Simulation summary

* alpha-HgNa, Na-site Cd (CdNa) (14-fold site), 25% Cd-doped: r²SCAN electronic density of states near the Fermi level (within about 0.4 eV) 0.380 states/eV per atom
* MoWS2Te2 (space group Cm): HSE06@PBE theoretical band gap 1.30 eV
* W2Ta (001) surface (space group Fmmm), 13.5 Å thick layer: LDA electronic density of states near the Fermi level (within about 0.2 eV) 0.605 states/eV per atom
* NiCoFe2 (space group P4/mmm): PET-OMat-S (machine-learned potential) bulk elastic modulus 152 GPa
* ordered Al0.4Ga0.6As (space group Cm), Al-site Ti (TiAl) (site 2 of 2), 1/6 substitution: GGA-PBE (remark: doubtful: the moment doesn't fit the electron count, so bands are partly filled on this k-mesh) total magnetic moment per cell 0.892 μ_B, maximum site-projected spin moment 0.607 μ_B
* Al3PtCoNi (110) surface (space group P4mm), 8.1 Å thick layer: GGA-PBE surface formation energy 1.58 J/m2
* WTaSe4 (space group C2/m), atomically thin sheet, thickness of 2 layers: r2SCAN+D3(BJ)-ATM electronic density of states near the Fermi level (within about 0.2 eV) 0.495 states/eV per atom
* SrSO3 (space group P21/m): HSE06@PBE theoretical band gap 5.89 eV
* tetrataenite (FeNi), (110) face, 7.1 Å thick layer: GGA-PBE work function Φ 4.57 eV
* Cd2SbPS6, neutral Sb antisite on the Cd site (SbCd) in a sheet, 30-atom simulation cell, with respect to the elemental phases: GGA-PBEsol (remark: doubtful) formation energy E_f 1.37 eV
* BiSbTe3 (space group P2/m), atomically thin sheet, thickness of 2 layers: PBE+D3 EA 4.34 eV
* ordered NiGe0.5Si0.5 (001) surface (space group P21/m), 5.8 Å thick layer: GGA-PBE surface formation energy 1.31 J/m2
* InScYN3, film with its surfaces parallel to the (010) planes, with a thickness of about 7 Å, orientation given in the ordered crystal's own axes: rev-vdW-DF2 EA 3.00 eV
* rock salt MnO (110) surface, 9.4 Å thick layer: PW91 (remark: not the ground state; doubtful: it includes the strain energy of another functional's geometry) surface formation energy 1.08 J/m2
* ordered In0.5Ga0.5O (space group P3m1): PBE+D3(BJ) atomic volume 16.1 Å^3/atom
* wurtzite CdTe (11-20) surface, 11.5 Å thick layer: optB88-vdW theoretical band gap 1.41 eV; vs expt.: CdTe (P63mc): band gap 1.47 eV (film, UV-Vis absorption)
* NbTiC2 (11-20) surface (space group R-3m), 4.6 Å thick layer: r²SCAN electronic density of states near the Fermi level (within about 0.2 eV) 0.477 states/eV per atom
* NbSF2 (space group P4/mmm), Nb-site Ta (TaNb), 1/8 substitution: GGA-PBEsol a 4.052 Å, lattice constant c 4.677 Å, doped-site bond distance d_avg, averaged over the 4 nearest neighbours 1.995 Å, change in average atomic volume -0.032 %
* epsilon-GaTe, atomically thin sheet, thickness of 2 layers: HSE06@PBE (remark: doubtful) EA 3.71 eV
* corundum-type In2O3 (space group R-3c): HSEsol theoretical direct band gap 2.369 eV; vs expt.: In2O3 (cubic, Ia-3): band gap 2.8 eV
* GeSi7 (space group P-42m), As substituting for Ge, under -2.25% of biaxial strain in the (001) plane, 1 in 4: SevenNet-0 (machine-learned potential) substitutional energy -0.26 eV
* SiC (100) surface (space group C2/m), 19.9 Å thick layer: HSE ionization potential (IP) 4.54 eV; vs expt.: SiC (cubic, F-43m): ionisation energy 7 eV (photoemission threshold)
* NbC, (001) film, about 11 Å thick: GGA-PBEsol theoretical band gap 0.00 eV
* SnPb4S4Se (space group I4mm): GGA-PBE a 4.258 Å, lattice constant c 30.34 Å, mass per unit volume 6.971 g/cm³, avg. NN distance rNN 2.880 Å, shortest interatomic distance 2.747 Å